Within DFT (PBEsol), PbMn6Te7 (R3m) (remark: doubtful) is found to have a DOS near EF (about ±0.4 eV) of 0.530 states/eV per atom, a spin polarization near EF of -19.67 % and a largest atomic spin magnetic moment of 4.278 μB.

Within DFT (r2SCAN), W2GaC (P63/mmc) is found to have a DOS near EF (about ±0.2 eV) of 0.497 states/eV per atom, a shear modulus (VRH average) of 99.15 GPa, a modulus of elasticity (Hill average) of 259.1 GPa, a C11 of 322.1 GPa, a C12 of 117.6 GPa and a C13 of 208.3 GPa.

Within DFT-LDA, YNi2P2 (P4/nmm) is found to have a DOS near EF (about ±0.2 eV) of 0.322 states/eV per atom.

α-B2Mo (+0.5% uniaxial strain along [1-100]) was studied in hybrid DFT (HSE06), where its cell volume per atom equals 9 Å3/atom. As measured, unstrained B2Mo (P6/mmm) has a volume of 8.36 Å³/atom (diffraction).

AsGaPt5 (P4/mmm) was studied in hybrid DFT (HSE06), where its computed band gap equals 0.0 eV.

Co4Ga2IrNi (R-3m) was studied in PBEsol+DMFT, where its maximum long-time d-shell magnetic moment in the paramagnetic phase equals 0.905 μB, its largest instantaneous d-electron local moment equals 1.598 μB and its quasi-particle mass in units of the bare band mass equals 2.365.

Within DFT (PBEsol), La3YAu4Pb4 (C2/m) is found to have a cell volume per atom of 26 Å3/atom.

Fe2MnNi5Pt2 (P4/mmm) was studied in DFT (PBEsol), where its lattice parameter along the a axis equals 2.599 Å, its cell parameter along the c axis equals 17.56 Å, its ρ_calc equals 11.91 g cm⁻³, its average nearest-neighbour interatomic distance equals 2.505 Å, its minimum first-shell coordination distance d_min of Fe equals 2.473 Å and its longest Fe–X distance (X = first-shell neighbor) equals 2.599 Å.

C4H5N3O2 (P1) was studied in HSE06+D3, where its cell volume per atom equals 10 Å3/atom. Measurements on C4H5N3O2 (P1) find a volume of 9.69 Å³/atom (105 K, diffraction).

Br6CaNi (R-3) was studied in SCAN+rVV10 (remark: doubtful), where its CBM effective mass equals 2.21 m_e.

C4H12F4O2Se2Sn2 (P-1) (at 1.5 GPa) was studied in PBEsol+D3(BJ), where its computed minimum direct band gap equals 3.793 eV.

CoInNiSb (Pmma) was studied in PBEsol+SOC, where its magnetic moment equals 0.2 μ_B/atom.

ClH2I3LuSc (P3m1) was studied in rVV10, where its cell volume per atom equals 23 Å3/atom.

H5InRb2 (P4/mmm) (on the lattice of K2InH5) was studied in DFT (PBEsol), where its C33 equals 73.15 GPa, its C44 equals 19.68 GPa, its Voigt-Reuss-Hill Poisson ratio ν_VRH equals 0.245, its longitudinal wave speed cL in a polycrystal equals 3.585 km s⁻¹, its polycrystalline shear wave velocity equals 2.082 km s⁻¹ and its θD^el equals 266.5 K.

WO3 (P-421m) was studied in PET-OMat-S (machine-learned potential) (remark: doubtful), where its cell volume per atom equals 14 Å3/atom. Experimentally, WO3 (P21/c) has a volume of 13.22 Å³/atom (diffraction).

CaGeTe2 (R-3m) was studied in DFT (PBEsol), where its computed band gap equals 1.5 eV.